crystal	symmetry	case	functional	remark	result	measured
CaPtCu(013) surface	Imma	-	r2SCAN+rVV10	-	surface energy 1.4 J/m²	-
SrPdGa2(010) surface	Cmcm	-	r2SCAN	-	surface energy 0.7 J/m²	-
Bi2MnScO6	C2/c	-	HSE06	-	calculated band gap 3.4 eV	-
orthorhombic MgSnN2(010) surface	-	-	r2SCAN	-	surface energy 1.8 J/m²	-
AgIn3As2Te2	P-4m2	-	HSE06	-	calculated least direct gap 0.41 eV; calculated band gap with spin-orbit coupling 0.24 eV	-
LaOS	Cmce	-	r2SCAN+rVV10	-	formation energy -2.9 eV per atom	-
SrNb8O14	Pbam	Mg_i	the study of a defect (r2SCAN, against HSE06's band edges)	-	defect's formation energy in mid-gap, under the growth that favours it 0.11 eV; interstitial's formation energy in mid-gap, from its element -1.90 eV	-
AcC2	I4/mmm	-	r2SCAN+rVV10	-	shear modulus 39 GPa; Young's modulus 102 GPa	-
Ra3Tm2O6	I4/mmm	-	r2SCAN	-	volume 19 Å³ per atom	-
Na2LiNi3O6	P-1	-	r2SCAN+U+rVV10	-	largest atomic moment 0.99 μB; magnetisation 0.00 T; lead of parallel spins over the best other order -4 meV per magnetic atom	-
NiAs-type AlP	-	-	r2SCAN	-	elongation of the equilibrium shape 1.01; flatness of the equilibrium shape 1; share of the equilibrium shape on its main form of face 44 %; mean surface energy of the equilibrium shape 0.78 J/m²; formation energy of a 5 nm particle -0.338 eV per atom; sphericity of the equilibrium shape 0.95	-
AlS	P63/mmc	-	r2SCAN	-	net magnetic moment 0.0 μB per atom	-
Rb2Mo3O10	C2/c	-	derived from HSE06, and from the study of self-trapping (r2SCAN, with the carrier's self-interaction removed), with any spin-orbit correction	-	calculated band gap, with any spin-orbit shift, less the depth of the self-trapped electron's level 3.26 eV	-
CaMgGeO4 olivine	-	-	r2SCAN+rVV10	-	formation energy -2.7 eV per atom	-
Ti5Si3	I4/mcm	-	PBEsol	-	bulk modulus 153 GPa	Ti5Si3 (P63/mcm): bulk modulus 140 GPa (single crystal, Hill average of elastic constants measured by resonance)
Zn2SiSe4	I-4	v_Se (q = 0), at the Se-rich extreme	r2SCAN	-	formation energy 2.9 eV	-
Li2BeSiO4	I-4	-	derived from HSE06, and from the study of self-trapping (r2SCAN, with the carrier's self-interaction removed), with any spin-orbit correction	-	calculated band gap, with any spin-orbit shift, less the depth of the self-trapped hole's level 5.66 eV	-
NaTlTe	P4/nmm	-	r2SCAN+rVV10	-	volume 32 Å³ per atom	-
Ca3La3Pt4	R-3	-	r2SCAN+rVV10, Reuss's bound at 300 K	-	Reuss bulk modulus at 300 K by r2SCAN 57.2 GPa	-
ZrRhSi	Pnma	(013) surface	r2SCAN	-	surface energy 2.2 J/m²	-
TmNiC2	Amm2	-	r2SCAN	4f moments left out	net magnetic moment 0.0 μB per atom	-
LiC6O5N2H5	P21/m	-	DD-r2SCANH	-	excess of the least direct gap over the band gap by DD-r2SCANH 0.47 eV	-
pyrite-type PtP2	Pa-3	-	derived from HSE06, and from the study of doping limits (r2SCAN, against HSE06's band edges)	-	span between the two doping limits 3.55 eV	-
Pt5CdAs(001) surface	P4/mmm	-	r2SCAN	-	adsorption energy of O by r2SCAN 1.689 eV; adsorption energy of OOH by r2SCAN 3.87 eV; adsorption energy of O less that of OOH by r2SCAN -2.19 eV	-